* Ti2PtNiGe2 (space group R3m), -1% uniaxial deformation along [0001]: DD-r2SCANH computed Eg 1.1 eV
* NaGeN (space group P63mc): HSE06 computed Eg 2.7 eV
* Tl4H4TeSe3 (space group P1): HSE06+D3 computed Eg 1.0 eV
* Y3Zn2Al (space group C2/m): HSE06 computed Eg 0.0 eV
* CsRb2InBr3Cl (space group Pm), ε_biax = +1.6% in the (001) plane: sX-LDA computed Eg 3.6 eV
* Cu2HgGeS2Se2 (space group Fmm2): PBEsol (remark: doubtful: the gap is so narrow that the bands may be crossed or inverted) computed Eg 0.1 eV
* CuAg2C3N3S3 (space group Cm), ε_biax = +3.6% in the (001) plane: HSE06 computed Eg 3.2 eV
* RbTaSe2 (space group P-6m2): r2SCANh computed Eg 1.1 eV
* WMoIrCo (space group Pmmm), ε_biax = +2.4% in the (001) plane: LDA computed Eg 0.0 eV
* CdZn3Se4 (space group R3m): CAM-B3LYP computed Eg 4.3 eV; vs experiment: CdZn3Se4 (alloy, F-43m): band gap = 2.46 eV (film, 15 K, photoluminescence)
* CoNiGeSi (space group Pmc21): HSE06 computed Eg 0.0 eV
* MgPt3Se8 (space group R-3m): M06-SX computed Eg 0.0 eV
* SnGe9 (space group Imm2): GFN1-xTB (tight binding) computed Eg 0.0 eV; vs experiment: Ge0.9Sn0.1 (alloy, Fd-3m): smallest direct gap = 0.53 eV (film, 59 nm, 82 K, photovoltage spectroscopy)
* ZrPtSSe3 (space group P3m1), ε_biax = +2.25% in the (0001) plane: HSE06+D3(BJ) computed Eg 0.2 eV
* dilithium oxide (Li2O) (space group P-3m1): r2SCAN+rVV10 computed Eg 2.5 eV; vs experiment: Li2O (Fm-3m): optical gap = 6.6 eV (optical absorption)
* SnGe4C (space group P3m1): HSE12 computed Eg 0.0 eV
* PbS2 (space group I4/mcm), +2.4% uniaxial strain along [100]: r²SCAN computed Eg 0.3 eV
* Ba2SH2 (space group P-3m1), at 8 GPa: HISS computed Eg 3.4 eV
* Tl2ZrBr5I (space group I4mm), cell parameters taken from Cs2ZrBr5I: GW (G0W0 from PBE) computed Eg 3.9 eV
* BeZn4S3Se2 (space group R3m): r²SCAN computed Eg 2.2 eV
* α-elemental tin, [001] axis strained by +1.6%, remaining dimensions unchanged: LDA+SOC computed Eg 0.0 eV; vs experiment: unstrained Sn (α, Fd-3m): band gap = 0.0 eV (300 K)
* SrLa2SnO6 (space group R-3), -1.5% uniaxial deformation along [11-20]: DD-RSH-CAM computed Eg 6.7 eV
* C3Ge2Si (space group Imm2): HSE06 computed Eg 1.2 eV
* SrPt4Ag (space group F-43m): HISS computed Eg 0.0 eV
* CrZnAl2 (space group I-4m2), cell parameters taken from WZnAl2: HSE06 computed Eg 0.0 eV
* titanium diantimonide (TiSb2) (space group P4/nmm): r²SCAN computed Eg 0.0 eV
* TiPtZn (space group Cmcm): PBEsol+DMFT computed Eg 0.0 eV
* Li3SbSe4 (space group I-42m), cell parameters taken from Li3SbS4: B1WC computed Eg 2.4 eV
* gold (Au) (space group R-3m): HSE12s computed Eg 0.0 eV; vs experiment: Au (phase not stated): band gap = 0 eV (a metal, no gap)
* K2AlGaSe4 (space group I-4): HSE06 computed Eg 3.2 eV
* gamma-TiCu (space group P4/nmm): HSE06 computed Eg 0.0 eV
* CsCdTlF4 (space group I4mm): HSE06 computed Eg 5.4 eV